Computed values

Crystal, Symmetry, System, expt., Theory, Remark, Result
Ge2O6Sn, "C2/c, #15", -, -, revTPSS, -, m_e* 0.32 m0
AuCrS2, "R-3m, #166", -, "a = 3.502, c = 21.531 Å (powder X-ray diffraction)", DFT-PBE, -, unit-cell parameter a 3.553 Å; c-axis lattice parameter 21.35 Å
PbGe3S4, -, sheet, -, DFT (LDA), doubtful, electron affinity 2.9 eV
full-Heusler GeLiPd2, -, "(110) surface plane, film thickness 8.5 Å", -, DFT-PBEsol, -, specific surface energy 1.0 J m⁻²
Cu2S4SnZn, "I-42m, #121", "neutral antisite zinc on the copper sublattice (ZnCu), 32-atom simulation cell", -, DFT (r2SCAN), -, mean outward displacement of first-shell atoms from the defect site 0.036 Å; largest displacement of a host atom 0.057 Å
BeCl2, "P-3m1, #164", "isolated sheet, N = 2 layers", -, DFT (LDA), -, electron affinity 1.7 eV
TiNbB2, Amm2, "Zr substituting for Ti, 1 in 7", -, DFT (r2SCAN), -, substitution energy 0.7 eV
HfThSi2O8, I-4m2, -, -, DFT-PBEsol, -, mean atomic volume 12 A^3/atom
Pb2Se3Sn4Te3, "P2/m, #10", -, -, DFT-PBEsol, -, mean atomic volume 29 A^3/atom
CdFe2O4, I41/amd, "Al substituting for Fe, 1 in 8", -, DFT (LDA), "doubtful: the moment doesn't fit the electron count, so bands are partly filled on this k-mesh", total spin moment per cell 4.858 Bohr magnetons; largest atomic spin magnetic moment 3.657 Bohr magnetons
TaTi3Si4, Pmmm, -, -, DFT-PBEsol, -, N(E) within ~0.4 eV of E_F 0.581 states/eV per atom
BeS2SeZn2, "P3m1, #156", "(11-20) surface plane, film thickness 7.5 Å", -, DFT (r2SCAN), -, specific surface energy 0.4 J m⁻²
In3GaAs2P2, Amm2, -, -, DFT-PBEsol, -, transverse elastic wave velocity in the polycrystal 2.484 km s⁻¹; Debye temperature (elastic) 280.7 K
CGe4Sn, "P3m1, #156", "gallium atom occupying a tin lattice site (GaSn), site fraction 1/4", -, DFT-PBEsol, -, N(E) within ~0.4 eV of E_F 0.189 states/eV per atom
AsBeGeP, "R3m, #160", "(11-20) surface plane, film thickness 9.4 Å", -, DFT-PBEsol, -, E_vac − E_F 5.0 eV
F3LiNa2, "P-3m1, #164", "manganese atom occupying a lithium lattice site (MnLi), site fraction 1/4", -, DFT (LDA), "doubtful: the moment doesn't fit the electron count, so bands are partly filled on this k-mesh", total spin moment per cell 4.427 Bohr magnetons; largest atomic spin magnetic moment 4.047 Bohr magnetons
Ge3S4Se4Si, "P1, #1", "neutral germanium vacancy (VGe) (site 1 of 3), 36-atom simulation cell", -, r²SCAN0, -, computed largest eigenvalue gap in the neighborhood of the Fermi level 2.297 eV; computed energy of the lowest unoccupied state relative to the highest occupied state 2.297 eV
TiCo, Pm-3m, "(110) surface, 12.5 Å film", -, DFT-PBEsol, -, specific surface energy 2.0 J m⁻²
rock salt BaS, -, "nitrogen atom occupying a sulfur lattice site (NS), 12.5% N doping", -, DFT-PBE, doubtful, largest atomic spin magnetic moment 0.854 Bohr magnetons
GaInSSe, "R3m, #160", "isolated sheet, 1 monolayer", -, MACE-MPA-0+D3(BJ) (machine-learned potential), -, heat of formation -0.5 eV per atom
CuNbO3, "R-3c, #167", -, CuNbO3 (C2/m): volume = 13.54 Å³/atom (diffraction), DFT-PBE, -, mean atomic volume 11 A^3/atom
Mg4O5Zn, "R-3m, #166", "chlorine atom occupying an oxygen lattice site (ClO) (site 3 of 3), site fraction 1/20", -, HSEsol, doubtful, total spin moment per cell 0.500 Bohr magnetons; largest atomic spin magnetic moment 0.073 Bohr magnetons
Al2CuRh, "C2/m, #12", "(010) surface plane, film thickness 5.7 Å", -, DFT-PBEsol, -, N(E) within ~0.2 eV of E_F 0.554 states/eV per atom
BP, "P-6m2, #187", "isolated sheet, N = 2 layers", "BP (F-43m): smallest direct gap = 4.25 eV (film, photo- and electroreflectance)", DFT (r2SCAN), -, computed minimum direct band gap 0.967 eV